Computed values

* Mg$_{2}$Pt$_{4}$Si$_{3}$Ta [P$\bar{4}$m2, No. 115]: r2SCAN+SOC volume 16.9 A^3/atom
* V5Se4 [I4/m], +3% uniaxial strain along [100]: PBEsol volume 15.6 A^3/atom
* Ca$_{4}$SSb$_{2}$ [I$\bar{4}$2d, No. 122], under biaxial strain of +0.5% in the (001) plane: HSE06 volume 28.7 A^3/atom
* AsP$_{2}$Sb$_{3}$Sr$_{2}$ [P1, No. 1]: HSE06 volume 28.6 A^3/atom
* NbPtS$_{3}$Se [P3m1, No. 156]: r2SCAN+rVV10 volume 20.0 A^3/atom
* AgCa$_{2}$InTe$_{4}$ [P2/m, No. 10]: PET-MAD-S 1.6 (machine-learned potential) volume 30.1 A^3/atom
* BaNi$_{2}$Pd$_{3}$ [P6/mmm, No. 191]: r²SCAN volume 17.6 A^3/atom
* Al$_{3}$Cu$_{2}$ [P$\bar{3}$m1, No. 164], under biaxial strain of +1.6% in the (10$\bar{1}$0) plane: r²SCAN volume 14.8 A^3/atom
* Ba$_{2}$CdO$_{6}$U [Fm$\bar{3}$m, No. 225]: PBEsol volume 15.9 A^3/atom
* AlMo [R$\bar{3}$m, No. 166]: r²SCAN volume 15.5 A^3/atom
* CoIrSi$_{2}$V$_{2}$ [P$\bar{4}$m2, No. 115]: HSE06 volume 14.1 A^3/atom
* laitakarite (Bi$_{4}$Se$_{3}$): vdW-DF3-opt2 volume 30.5 A^3/atom; vs experiment: volume 30.08 Å³/atom (diffraction)
* C$_{9}$H$_{11}$NO$_{3}$ [P1, No. 1]: PET-MAD-S 1.6+D3(BJ) (machine-learned potential) volume 9.0 A^3/atom; vs experiment: volume 9.32 Å³/atom (173 K, diffraction)
* AlCd$_{3}$Pd$_{4}$ [I4/mmm, No. 139]: LDA volume 15.5 A^3/atom
* In$_{2}$Mg$_{5}$Pd [I4/mmm, No. 139], under biaxial strain of +0.5% in the (001) plane: CHGNet 0.3.0 (machine-learned potential) volume 20.5 A^3/atom
* HfO [P$\bar{6}$2m, No. 189]: MACE-MPA-0 (machine-learned potential) volume 12.6 A^3/atom
* C$_{16}$H$_{6}$S$_{6}$ [C2/c, No. 15], 6 GPa: HSE06+D3(BJ) volume 10.1 A^3/atom; vs experiment: C16H6S6 (C2/c) at ambient pressure: volume 12.73 Å³/atom (160 K, diffraction)
* GeNi$_{4}$Si$_{3}$Zr$_{4}$ [Pm, No. 6]: r2SCAN+rVV10 volume 14.9 A^3/atom
* Ni$_{4}$Pd$_{5}$ [Immm, No. 71], uniaxial [100] strain of -1%: SevenNet-0 (machine-learned potential) volume 13.5 A^3/atom
* Al$_{3}$Co [P6$_{3}$/mmc, No. 194], uniaxial [0001] strain of +2.25%: rMS-RPBEl volume 14.3 A^3/atom
* S$_{4}$Sn$_{2}$Te$_{2}$Zr [P$\bar{3}$m1, No. 164], 6 GPa: rev-vdW-DF2 volume 22.6 A^3/atom
* RuB [Immm]: SG4 volume 10.1 A^3/atom
* AsLaPd [I4$_{1}$md, No. 109]: r2SCAN+rVV10 volume 22.5 A^3/atom
* Cs$_{2}$CuKP$_{2}$Rb$_{2}$ [R$\bar{3}$m, No. 166]: HSE06 volume 34.5 A^3/atom